PbH2 (P41212) | LDA | atomic volume: 15.0 A^3/atom
Nb1 W3 (#221) | LDA | atomic volume: 16.2 A^3/atom
beta-nickel monoaluminide, -1.5% biaxial strain in the (001) plane | revPBE | atomic volume: 12.2 A^3/atom [experiment: unstrained NiAl (Pm-3m): volume = 11.96 Å³/atom (diffraction)]
Gd3 O16 V4 Y1 (#21) | PBE+U | atomic volume: 14.2 A^3/atom
Hf1 O2 S2 Ti1 (#65), at 12 GPa | PBEsol | atomic volume: 14.2 A^3/atom
ordered InP0.6As0.4 (#8) | GFN1-xTB (tight binding) | atomic volume: 27.1 A^3/atom
ordered Hf0.4Ti0.6N (#166), +1% biaxial strain in the (0001) plane | PBE | atomic volume: 10.6 A^3/atom
BaHg2Si2Se7 (Pc), +3% biaxial strain in the (001) plane | PBEsol | atomic volume: 29.8 A^3/atom
YScInN3 (Imm2), -0.8% biaxial strain in the (001) plane | PET-OMAD-S (machine-learned potential) | atomic volume: 12.6 A^3/atom
Fe2HfTiO6 (R3) | LDA (remark: doubtful: the run may have ended in a false, metastable or unconverged electronic or spin state) | atomic volume: 9.9 A^3/atom
Al1 As1 B1 Sb1 (#25), +1.5% uniaxial strain along [010] | LDA | atomic volume: 20.6 A^3/atom
Nb2 Se5 (#139) | SevenNet-0 (machine-learned potential) | atomic volume: 40.9 A^3/atom